{"compound": "BaFeO4Y", "space_group": "No. 62", "method": "r²SCAN", "mean field temperature [K]": 726, "Curie Weiss temperature [K]": -770, "magnon bandwidth [meV]": 80}
{"compound": "Ca2O6TaTl", "space_group": "No. 146", "method": "r²SCAN", "electron mass (in the ab plane) [m_e]": 0.73, "electron mass (along c) [m_e]": 0.65}
{"compound": "B-Nb2O5", "space_group": "C2/c", "method": "r²SCAN", "elastic constant (C44) [GPa]": 87.1, "elastic constant (C55) [GPa]": 51.5, "elastic constant (C66) [GPa]": 54.8, "elastic constant (C15) [GPa]": -29.1, "elastic constant (C25) [GPa]": -22.3, "elastic constant (C35) [GPa]": -31.2}
{"compound": "NaNbO3", "space_group": "Pm-3m", "expt.": "band gap 3.29 eV (cubic perovskite); NaNbO3 (Pbcm): smallest direct gap 4.45 eV (295 K, spectroscopic ellipsometry)", "method": "HSE", "theoretical least direct gap [eV]": 3.82, "theoretical band gap with spin-orbit coupling [eV]": 2.93}
{"compound": "Ba3Co4Cu4O24Sr5", "space_group": "No. 8", "method": "r2SCAN+U", "electrons per atom (filled shells, Ba 5p)": 5.9, "band centre from the Fermi level (filled shells, Ba 5p) [eV]": -9.90, "electrons per atom (filled shells, Cu 3d)": 8.9, "band centre from the Fermi level (filled shells, Cu 3d) [eV]": -3.38, "electrons per atom (filled shells, Co 3d)": 6.8, "band centre from the Fermi level (filled shells, Co 3d) [eV]": -4.77}
{"compound": "AgCu2GaS4", "space_group": "No. 121", "method": "HSE", "theoretical band gap [eV]": 0.00}
{"compound": "B3C4Sc4", "space_group": "No. 65", "method": "r²SCAN", "permittivity at 633 nm (ε1)": 5.8, "permittivity at 633 nm (ε2)": 8.7}
{"compound": "Ca2RhIr4B4", "space_group": "Fmmm", "method": "r²SCAN", "volume [Å³ per atom]": 13.8}